Simulation summary

crystal; symmetry; system; functional; remark; calculated E_gap [eV]; measured
cubic Sr2PbZrO6; Fm-3m; at 7.5 gigapascals; HSE06@PBE; -; 4.8; -
Si2N2O; Cmc21; -2% biaxial strain in the (010) plane; HSE; -; 6.9; -
hexagonal Li3As; P63/mmc; fixed Li3Sb cell; GGA-PBE; -; 0.9; -
BaTiO3; P4mm; on the lattice of PbTiO3; GW (G₀W₀@PBEsol); -; 3.7; unstrained BaTiO3 (tetragonal, P4mm): band gap 3.2 eV
hexagonal RuMoN2; P-6m2; -; PBE+D2; -; 0.0; -
orthorhombic ordered TlCl0.5I0.5; Amm2; uniaxially strained by -4.5% along [100], zero transverse strain; HSE; -; 2.2; -
Sb2STe2; -; two-dimensional crystal, +2.25% in-plane biaxial strain; LAK; doubtful: the k-points may have missed a band edge, or a crossing of bands; 0.9; -
MgZn3S4; Pm-3m; at 10 GPa; PBE+D3(BJ); -; 0.0; Zn0.75Mg0.25S (alloy, P63mc): band gap 3.95 eV (film, 300 K, optical transmission)
cubic Ca3SbN; Pm-3m; uniaxially strained by +2% along [110], zero transverse strain; GLLB-SC; -; 1.6; -
orthorhombic HfTa3Si4; Pmma; -; DFT-LDA; -; 0.0; -
β-GaSe; P63/mmc; (0001) biaxial strain, ε = +2.4%; DFT-LDA; -; 0.2; unstrained GaSe (hexagonal, P63/mmc): band gap 2.09 eV
trigonal InAl2N3; P3m1; -; GGA-PBE; -; 1.1; -
rhombohedral MnSnS3; R3m; -; DFT-LDA; -; 0.0; -
orthorhombic HfGeO4; Cmmm; -; PBEsol0; -; 4.0; -
monoclinic Al6Se5S; Cm; -; r2SCAN+rVV10; -; 1.5; -
WSe2; -; two-dimensional crystal; HSEsol; -; 2.1; -